Calculated properties

Compound  Space group  Case  Method  Remark  Volume [Å³ per atom]  experimental value
ordered In0.5Ga0.5N  P3m1  -1% biaxial strain in the (10-10) plane  PET-OMat-S (machine-learned potential)  -  13.7  -
HfN  P63/mmc  -  PET-MAD-S 1.6 (machine-learned potential)  -  12.0  HfN (Fm-3m): volume = 11.53 Å³/atom (diffraction)
NaAsNCl  R3m  -  PET-MAD-S 1.6 (machine-learned potential)  -  16.1  -
ZrSn2PtS8  C2/m  -  PBEsol  -  22.2  -
Sn3Pb3Si2  P3m1  -  MACE-MPA-0 (machine-learned potential)  -  33.6  -
CuO  P63mc  -  PBE+D3(BJ)  -  11.4  CuO (C2/c): volume = 10.13 Å³/atom (diffraction)
Fe2CoCu  P2/m  +2.4% biaxial strain in the (001) plane  PBE  -  12.0  -
cubic SrF2  -  -  PET-OMat-S (machine-learned potential)  -  16.8  volume = 15.54 Å³/atom (diffraction)
ordered Hg0.25Zn0.75Te  P3m1  -  PET-MAD-S 1.6 (machine-learned potential)  -  30.2  -
hcp Mg  P63/mmc  -  r2SCAN  -  22.4  volume = 23.24 Å³/atom (diffraction)
Sr5Mn2SbO10  I4/mmm  -  PBE+U  -  14.5  -
Ga3Al3N4P2  Cm  -  PET-MAD-S 1.6 (machine-learned potential)  -  13.5  -
PbCdSe2  R3m  at 4 GPa  PBEsol  -  30.0  -
Bi  C2/m  -  r2SCAN  -  33.8  Bi (R-3m): volume = 35.07 Å³/atom (78 K, diffraction)
MnFe2PtNi8  P4mm  -  PBE  -  11.7  -
Au6AsPO8  P23  -  PBEsol  -  14.0  -
Hf3Zr2N5  R-3m  -  PBE  -  11.9  -
NbWS4  P-6m2  -  GFN1-xTB (tight binding)  -  16.8  -
Heusler MnCo2Ge  -  -  r2SCAN  -  11.5  -
RuCo4Si10  I4/mmm  -  PBE  -  13.3  -
PtCuAl2  P3m1  -  SCAN  -  14.4  -
TaPt2Si3  Pmc21  -  r2SCAN  -  15.3  -
Ti4AlN3  P63/mmc  -0.8% biaxial strain in the (0001) plane  PBEsol  -  10.9  unstrained Ti4AlN3 (P63/mmc): volume = 11.33 Å³/atom (diffraction)
orthorhombic Sb2Se3  Pnma  -1.5% biaxial strain in the (100) plane  MACE-MPA-0+D3(BJ) (machine-learned potential)  -  27.0  unstrained Sb2Se3 (Pnma): volume = 26.92 Å³/atom (diffraction)
ScTaFeCo  P4mm  -  PBE  -  14.9  -
V4ZrCN4  R3m  at 7.5 GPa  SevenNet-l3i5 (machine-learned potential)  -  9.2  -
S  P3121  -  PBE  doubtful  32.3  S (Fddd): volume = 25.52 Å³/atom (diffraction)
In2Al2GaP5  C2  -  GFN1-xTB (tight binding)  -  23.3  -
Ti2Pt3Se10  P-3m1  -2.4% biaxial strain in the (0001) plane  PBE+D3(BJ)  -  20.2  -
Co4HfZrSi4  C2/m  -2% uniaxial strain along [100]  SevenNet-0 (machine-learned potential)  -  13.4  -
rock-salt TaC  -  -  LDA  -  10.7  volume = 11.04 Å³/atom (diffraction)
Ta2O5  Cmmm  -3.6% biaxial strain in the (001) plane  PBEsol  -  12.9  unstrained Ta2O5 (Pmmm): volume = 12.73 Å³/atom (diffraction)